First-principles data

optB88-vdW gives Sc$_{3}$PdAl$_{3}$Si$_{2}$ in P$\bar{6}$2m a calculated band gap of 0.00 eV.
r2SCAN predicts that Hf$_{3}$MoN$_{4}$ in I4/mmm has a density of 12.66 g/cm³, a mean distance to the nearest neighbour of 2.210 Å, a lattice constant a of 4.498 Å, a lattice constant c of 8.913 Å and a mean distance from the Mo site to its 6 nearest neighbours of 2.261 Å.
PET-OMAD-S (machine-learned potential) gives MgAuCu₂ in I-4m2 a lowest optical phonon at the zone centre (negative if imaginary) of 101.5 cm⁻¹.
r2SCANh gives LaLuCu$_{2}$O$_{2}$Se$_{2}$ in P4mm (+2% equibiaxial strain in (100), other strain components zero) a calculated band gap of 1.93 eV.
PET-OMat-S (machine-learned potential) predicts that hexagonal CdS (+1.5% axial strain in the [1$\bar{1}$00] direction) has a volume of 26.3 Å³ per atom. Measurements on unstrained CdS (P63mc) find a volume of 25.12 Å³/atom (diffraction).
MS2 predicts that Zr$_{2}$NbC$_{2}$N in P$\bar{3}$m1 has a formation energy of -1.15 eV per atom.
MACE-MPA-0 (machine-learned potential) predicts that MgCd3Te4 in P3m1 (+2% uniaxial strain along [1-100], other dimensions held) (remark: without LO-TO splitting) has a highest zone-center phonon of 233 cm⁻¹.
HSE06 predicts that NiAs-type PtSn (+1.6% equibiaxial strain in (11$\bar{2}$0), other strain components zero) has a density of states within about 0.2 eV of the Fermi level of 0.313 states/eV per atom, a mean Fermi velocity of 12.18 10⁵ m/s, an energy relative to the unstrained cell of 10.37 meV/atom and a mean in-plane stress, positive in tension of 4.978 GPa.
r2SCAN predicts that As$_{2}$O$_{3}$ in P$\bar{4}$2$_{1}$c (remark: without LO-TO splitting) has a highest zone-center phonon of 806 cm⁻¹. In the lab, As2O3 (P21/c) shows a highest zone-centre phonon of 814 cm⁻¹ (Raman).
r2SCAN+D3(BJ)-ATM gives LaHfNbO$_{6}$ in P$\bar{3}$1c (-1% equibiaxial strain in (0001)) a static dielectric constant of 27.0.
rVV10 predicts that ZrSn$_{2}$S$_{2}$Se$_{4}$ in P3m1 has a bulk modulus of 35 GPa.
PBE0 predicts that Ga2Al2PAs3 in P3m1 has a calculated smallest direct gap of 2.545 eV.
HSE06 predicts that MgScZn4 in Pmmm has a bulk modulus of 68 GPa.
SCAN+rVV10 predicts that Sr$_{4}$Au$_{6}$GaSi in Fmm2 has a calculated band gap of 0.00 eV.
PBEsol gives Mn2Fe4AlSn5 in Immm an energy of mixing from MnFe2Sn3 and MnFe2Al3 in the Cmmm structure of -2.001 meV/atom, a Poisson's ratio (Hill average) of 0.264, a longitudinal speed of sound in a polycrystal of 5.364 km/s, a transverse speed of sound in a polycrystal of 3.038 km/s and an elastic Debye temperature of 391.5 K.
HSE06 gives ScNi4Al in Cmmm a lowest optical phonon at the zone centre (negative if imaginary) of 88.53 cm⁻¹.
rev-vdW-DF2 gives CsRb$_{2}$InI$_{6}$ in R3 an electron effective mass of 0.69 electron masses.
OFR2 predicts that MoNiSi$_{2}$ in P4/nmm (remark: doubtful: it includes the strain energy of another functional's geometry) has a formation energy of -0.47 eV per atom.
HSE06 predicts that NiCu$_{2}$Sn$_{2}$ in P$\bar{6}$m2 has a lowest optical phonon at the zone centre (negative if imaginary) of 87.28 cm⁻¹.
r2SCAN predicts that Cs$_{2}$PdBr$_{3}$Cl in Amm2 has a lowest optical phonon at the zone centre (negative if imaginary) of 50.92 cm⁻¹.
r2SCAN+D3(BJ) predicts that HfZrSnS6 in Cm has a density of 4.685 g/cm³, a mean distance to the nearest neighbour of 2.529 Å, a lattice constant a of 19.11 Å, a lattice constant b of 3.646 Å, a lattice constant c of 5.908 Å and a β of the conventional cell of 90.74 °.
r2SCAN predicts that Y$_{2}$AlSi$_{2}$ in Immm has a density of states within about 0.2 eV of the Fermi level of 0.453 states/eV per atom.
LDA (VWN) predicts that MnAlPb in I4mm has a density of states within about 0.2 eV of the Fermi level of 0.752 states/eV per atom, a mean Fermi velocity of 3.956 10⁵ m/s, a spin polarisation near the Fermi level of -41.07 % and a largest spin moment on one atom of 2.874 μB.
HISS gives CoAl$_{4}$ in R$\bar{3}$m a volume of 15.0 Å³ per atom.
rigid-ion Morse (force field) predicts that Ca$_{2}$Sn$_{3}$O$_{8}$ in C2/m (-2% axial strain in the [010] direction) has a volume of 13.8 Å³ per atom.
HSE06 gives MoNiAl$_{2}$ in Fm$\bar{3}$m a formation energy of -0.23 eV per atom.
r2SCAN+rVV10 predicts that PbSn$_{2}$Te$_{2}$Se in C2 (remark: doubtful: it includes the strain energy of another functional's geometry) has an energy of mixing from PbSn2Te3 and PbSn2Se3 in the Immm structure of 14.33 meV/atom.
PBEsol gives BaAg$_{2}$TiF$_{8}$ in P2/m (external pressure of 8 GPa) a volume of 13.3 Å³ per atom.
HISS gives Ca$_{3}$AuIn$_{2}$ in P4/mmm a volume of 27.3 Å³ per atom.
r2SCAN predicts that NiAu$_{5}$Pd$_{2}$ in C222 has a density of 16.28 g/cm³, a mean distance to the nearest neighbour of 2.791 Å, a lattice constant a of 5.646 Å, a lattice constant b of 7.944 Å, a lattice constant c of 5.714 Å and a mean distance from Ni to its 12 nearest neighbours of 2.816 Å.
PBEsol predicts that TiIr$_{2}$In in Fm$\bar{3}$m has a volume of 15.6 Å³ per atom.
PBEsol+D4 predicts that BrCl in Cmcm (-1% biaxial strain in the (100) plane) (remark: doubtful: it relaxed to a cell whose proportions differ from the given one's by over 8%) has a volume of 27.0 Å³ per atom.